We ran PW91 on Bi2TiS6 [Fdd2] (-1.5% biaxial strain in the (001) plane) and found that its calculated smallest direct gap is 1.081 eV.
When Al2InP3 [Imm2] (on the lattice of InAl2As3) is calculated with DFT (PBE), the calculated smallest direct gap is 1.223 eV.
We ran GW (G0W0@PBE) on cubic gallium antimonide (-2.4% uniaxial strain along [001], other dimensions held) (remark: doubtful: the step to a band edge, which was taken from another method's bands, may not hold here) and found that its calculated smallest direct gap is 1.128 eV. As measured, unstrained GaSb (zincblende, F-43m) has a band gap of 0.81 eV (4 K).
We ran HSE06 hybrid DFT on In2AlN3 [Immm] and found that its calculated smallest direct gap is 2.374 eV.
We ran GW (G0W0@LDA) on zinc-blende AlP [F-43m] and found that its calculated smallest direct gap is 3.989 eV. Experimentally, it has a smallest direct gap of 3.56 eV (300 K).
When wurtzite SnC [P63mc] is calculated with GW (G0W0@PBE), the calculated smallest direct gap is 1.536 eV.
We ran DFT (PBE) on wurtzite magnesium telluride [P63mc] and found that its calculated smallest direct gap is 2.364 eV. Measurements on MgTe (P63mc) find a band gap of 3.49 eV (β, wurtzite, direct).
We ran HSE06@PBE on beta-silicon nitride (+2% biaxial strain in the (0001) plane) and found that its calculated smallest direct gap is 6.040 eV. When unstrained Si3N4 (c (cubic), Fd-3m) is measured, the band gap is 4.8 eV.